Calculated properties

formula & space group & system & theory & calculated band gap [eV] & expt. \\
\hline
Hf$_{2}$N$_{4}$TiZr & P3m1 & - & hybrid DFT (HSE06) & 0.00 & - \\
O$_{3}$SrTc & C2/m & (001) slab, 12.3 Å thick & hybrid DFT (HSE06) & 0.00 & - \\
NbPtSi & Pnma & (010) slab, 3.8 Å thick & hybrid DFT (HSE06) & 0.00 & - \\
Ge$_{4}$Hf$_{2}$Mo$_{3}$ & P2$_{1}$/c & - & DFT-PBEsol & 0.00 & - \\
AgAlTe2 & I-42d & - & TASK & 2.58 & band gap 2.27 eV (300 K, room-temperature measurement quoted from Tell et al.) \\
Mg2Nb2O7 & C2/m & (110) surface, 10.4 Å film & PBEsol+DMFT & 4.01 & - \\
PPtRu & - & thin film exposing the (110) face, ≈8-Å-thick layer & hybrid DFT (HSE06) & 0.00 & - \\
O$_{4}$SnZr & I$\bar{4}$m2 & (100) slab, 4.0 Å thick & hybrid DFT (HSE06) & 4.48 & - \\
cesium aluminum chloride (CsAlCl$_4$) & Pnma, #62 & (100) face, 5.8 Å film & r2SCAN+rVV10 & 6.27 & - \\
Ga$_{5}$La$_{4}$Y & P4/mmm & (101) slab, 3.6 Å thick & HSE12s & 0.00 & - \\
1T-NbTe$_{2}$ & P$\bar{3}$m1 & - & r2SCAN+D3(BJ) & 0.00 & NbTe2 (phase not stated): band gap 0 eV (metallic, no gap) \\
RhTiZn & P$\bar{3}$m1 & - & hybrid DFT (HSE06) & 0.00 & - \\
Ge$_{6}$SnTe$_{8}$ & R$\bar{3}$ & 2D slab, layer number N = 1 & hybrid DFT (HSE06) & 0.45 & - \\
Mg$_{6}$Sc$_{6}$Ti$_{2}$Zr & Fmmm & - & DFT-PBEsol & 0.00 & - \\
GaN$_{4}$PZn$_{2}$ & Pmn2$_{1}$ & - & hybrid DFT (HSE06) & 3.64 & - \\
Mg3Ag3Zn2 & Immm & (100) surface, 5.0 Å film & DFT (r2SCAN) & 0.00 & - \\
Li3AcBi2 & P-3m1 & (11-20) surface, 9.5 Å film & hybrid DFT (HSE06) & 1.11 & - \\
CuIn$_{2}$La & - & thin film exposing the (001) face, around 11 Å in thickness, indices relative to the ordered structure's axes, outermost In exchanged for Al & hybrid DFT (HSE06) & 0.00 & - \\
CuPd$_{2}$Sc & - & thin film exposing the (100) face, ~10 Å slab cut parallel to the {110} planes of the tetragonal parent structure & hybrid DFT (HSE06) & 0.00 & - \\
AgAlCu$_{2}$ & P4mm & (110) slab, 10.9 Å thick & r2SCAN+D3(BJ)+SOC & 0.00 & - \\
Se$_{2}$Ti$_{3}$ & I4/mmm & 2D slab, 2-layer-thick film & HSE06+D3(BJ) & 0.00 & - \\
Au$_{2}$BiSr$_{2}$ & Cmmm & (110) slab, 4.5 Å thick & DFT (r2SCAN) & 0.00 & - \\
InS & I4/mcm & - & HISS & 0.88 & InS (orthorhombic, Pnnm): band gap 1.9 eV \\
NbRh3In2 & P4/mmm & - & HSE12s & 0.00 & - \\